DFT results

| Crystal | Space group | Theory | Volume [Å³/atom] | measured |
|---|---|---|---|---|
| SrLu2O4 | Fd-3m | r2SCAN meta-GGA | 16 | - |
| AgHgSI | Pmc21 | r2SCAN+rVV10 | 29 | AgHgSI (Pmma): volume = 29.06 Å³/atom (diffraction) |
| CsAu3S2 | P-3m1 | HSE06 hybrid DFT | 33 | volume = 28.11 Å³/atom (diffraction) |
| MoBe2 | Fd-3m | r2SCAN meta-GGA | 10 | - |
| CaPdSn | Pnma | r2SCAN meta-GGA | 23 | - |
| NaGaTe2 | C2/c | r2SCAN meta-GGA | 31 | - |
| CrRh2Te4 | C2/m | r2SCAN meta-GGA | 23 | - |
| Ba2HoBiO6 | Fm-3m | DFT (PBE) | 16 | - |
| SrNiN | Pnma | r2SCAN+rVV10 | 18 | - |
| Sr3Ni2O5F2 | I4/mmm | r2SCAN meta-GGA | 13 | - |
| LiUOsO6 | P-31c | r2SCAN+U | 11 | - |
| La5V3N10 | P4mm | r2SCAN meta-GGA | 14 | - |